First-principles data

Hg4SSeTe2 (R3m) | PET-OMAD-S (machine-learned potential) | bulk modulus B0: 45 GPa
fcc copper | DFT (LDA) | bulk modulus B0: 189 GPa [lab value: bulk modulus 137 GPa (300 K)]
Al3Ga2P4As (R3m) | GFN1-xTB (tight binding) | bulk modulus B0: 67 GPa
wurtzite zinc(II) selenide (#186) | PBE+D3(BJ) | bulk modulus B0: 63 GPa [lab value: ZnSe (zincblende, F-43m): bulk modulus 62 GPa (ultrasonic)]
Y3Sc2InP6 (P3m1) | DFT (r2SCAN) | bulk modulus B0: 93 GPa
InSc4N5 (I4/m) | PET-MAD-S 1.6 (machine-learned potential) | bulk modulus B0: 187 GPa
niobium mononitride (#225) | DFT (LDA) | bulk modulus B0: 353 GPa [lab value: bulk modulus 292 GPa (single crystal, from measured single-crystal elastic constants)]
TiTa2NbN4 (R3m) | PET-MAD-S 1.6 (machine-learned potential) | bulk modulus B0: 239 GPa
Ag2TaNbO6 (R3) | MACE-MPA-0 (machine-learned potential) | bulk modulus B0: 123 GPa
Fe₃In (#221) | PET-OMat-S (machine-learned potential) | bulk modulus B0: 124 GPa
Hg₃ZnSSe₃ (#160) | DFT-PBE | bulk modulus B0: 47 GPa
Ta₄Co₇Cu (#12) | EAM (force field) | bulk modulus B0: 187 GPa